Calculated properties

Task: estimate the r²SCAN result for Ca<sub>3</sub>MoO<sub>5</sub> (space group C2/c, monoclinic).
Answer: computed smallest direct band-gap energy E<sub>g</sub>,dir 0.72 eV

Task: estimate the r2SCANh result for GaAlS<sub>3</sub> (space group Cc, monoclinic).
Answer: computed smallest direct band-gap energy E<sub>g</sub>,dir 3.43 eV, computed band gap including spin-orbit coupling 3.43 eV, ρ<sub>calc</sub> 2.93 g cm⁻³ and energy relative to competing phases 10 meV/atom

Q: What does HSE06 give for MgTiS<sub>2</sub>Cl<sub>2</sub> (space group P-3m1, trigonal)?
A: The computed smallest direct band-gap energy E<sub>g</sub>,dir is 1.32 eV.

Q: What does r2SCAN+rVV10 give for MgAlAsTe (space group R3m)?
A: The computed smallest direct band-gap energy E<sub>g</sub>,dir is 1.49 eV.

Task: estimate the r2SCANh result for MgBe3C2 (space group P63mc).
Answer: computed smallest direct band-gap energy E<sub>g</sub>,dir 2.95 eV, ρ<sub>calc</sub> 2.48 g cm⁻³ and energy relative to competing phases 206 meV/atom

Q: What does r2SCAN+rVV10 give for BeGe<sub>2</sub>P<sub>2</sub> (space group I4<sub>1</sub>/amd, tetragonal)?
A: The computed smallest direct band-gap energy E<sub>g</sub>,dir is 0.58 eV.

Q: What does HSE06 give for KTaS4 (space group P1)?
A: The computed smallest direct band-gap energy E<sub>g</sub>,dir is 2.30 eV, the ρ<sub>calc</sub> is 3.13 g cm⁻³ and the energy relative to competing phases is 81 meV/atom.

Task: estimate the r2SCAN+rVV10 result for InAlSnO5 (space group P-1).
Answer: computed smallest direct band-gap energy E<sub>g</sub>,dir 2.92 eV

Task: estimate the r2SCAN+U+rVV10 result for SiO<sub>2</sub> (space group R-3m, rhombohedral).
Answer: computed smallest direct band-gap energy E<sub>g</sub>,dir 5.75 eV
Measurements on SiO2 (P42/mnm) find an optical gap of 8.75 eV (single crystal, 290 K, optical absorption threshold).

Q: What does HSE06 give for MgCdTeSe (space group R3m)?
A: The computed smallest direct band-gap energy E<sub>g</sub>,dir is 1.83 eV and the computed band gap including spin-orbit coupling is 1.53 eV.

Q: What does r²SCAN give for Ba<sub>3</sub>La<sub>2</sub>Sb<sub>4</sub> (space group Pnma, orthorhombic)?
A: The computed smallest direct band-gap energy E<sub>g</sub>,dir is 0.68 eV.

Task: estimate the HSE06 result for CsCl-type BaTe.
Answer: computed smallest direct band-gap energy E<sub>g</sub>,dir 1.71 eV

Task: estimate the r2SCAN+U+rVV10 result for clinopyroxene ZnSiO3 (space group C2/c) (no spin).
Answer: computed smallest direct band-gap energy E<sub>g</sub>,dir 4.28 eV

Task: estimate the HSE06 result for CrSbS<sub>3</sub> (space group Pnma, orthorhombic).
Answer: computed smallest direct band-gap energy E<sub>g</sub>,dir 2.15 eV

Task: estimate the HSE06 result for LiBaSr<sub>2</sub>Sc<sub>2</sub>GaAs<sub>2</sub>O<sub>5</sub> (space group I-4m2, tetragonal).
Answer: computed smallest direct band-gap energy E<sub>g</sub>,dir 1.78 eV

Q: What does HSE06 give for ordered Cs<sub>0.5</sub>Li<sub>0.5</sub>F (space group I4/mcm, tetragonal)?
A: The computed smallest direct band-gap energy E<sub>g</sub>,dir is 7.07 eV.